Formula	Space group	System	observed	Method	Remark	V/N [Å³/atom]
In6Te2S	C2/m	-	-	r2SCAN	-	29.5
rhombohedral Ga5InB2N8	R3m	-	-	PBEsol	-	10.5
trigonal GaIrSrO6	P312	-	-	PET-OMat-S (machine-learned potential)	-	14.2
Ag3Ni2F7	I4/mmm	at 16 GPa	-	CHGNet 0.3.0 (machine-learned potential)	-	12.0
monoclinic americium disulfide (AmS2)	P21/m	-	-	r2SCAN	not the ground state	20.7
trigonal Au2CdBaAs2	P-3m1	-	-	AM05	-	22.7
cubic xenon (Xe)	Im-3m	pressure: 1.5 GPa	-	PBEsol+D3(BJ)	-	45.3
rhombohedral Ga3InBP5	R3m	-0.75% equibiaxial strain in (11-20)	-	MACE-MPA-0 (machine-learned potential)	-	19.9
orthorhombic Mn3Pt3Hf2	Pmmm	-	-	PBEsol	-	15.1
PdIn	Pm-3m	+1.2% biaxial strain in the (110) plane	-	PBEsol	-	17.3
ZnCd3SeTe3	R3m	-	-	PET-OMAD-S (machine-learned potential)	-	31.2
cubic GaCo3	Fm-3m	-	-	r2SCAN	-	11.4
monoclinic Au4Y4SiGe3	Cm	-2.4% equibiaxial strain in (010)	-	MACE-MPA-0 (machine-learned potential)	-	20.4
cubic Au6Sr2Ge	Fm-3m	-	-	MS1	-	22.0
tetragonal Cu7Ir	P4/mmm	-	-	PET-OMat-S (machine-learned potential)	-	12.2
BaPbSn2O6	Amm2	+1% biaxial strain in the (001) plane	-	PET-OMat-S (machine-learned potential)	-	14.7
K2NiF4-type C2S	I4/mmm	-	Ca2SiO4 (P21/c): volume = 12.24 Å³/atom (diffraction)	r2SCAN	-	10.6
BaZnO2	P3121	+2% uniaxial strain along [0001]	unstrained BaZnO2 (P3121): volume = 17.00 Å³/atom (diffraction)	MACE-MPA-0 (machine-learned potential)	-	17.8
rhombohedral YGdSb2	R-3m	-	-	PET-OMat-S (machine-learned potential)	-	30.4
monoclinic SnHgGePAs	Pm	-	-	r2SCAN	-	25.2
CdZnTe2	Pna21	-	-	PBEsol	-	30.9
hexagonal titanium(II) sulfide (TiS)	P-6m2	-	TiS (R-3m): volume = 14.86 Å³/atom (diffraction)	PBEsol	-	14.3
tetragonal Cu2YO4	I41/a	+3% equibiaxial strain in (001)	-	SevenNet-0 (machine-learned potential)	-	11.6
hcp ruthenium metal	P63/mmc	+0.8% equibiaxial strain in (0001)	unstrained Ru (P63/mmc): volume = 13.57 Å³/atom (diffraction)	LDA	-	13.2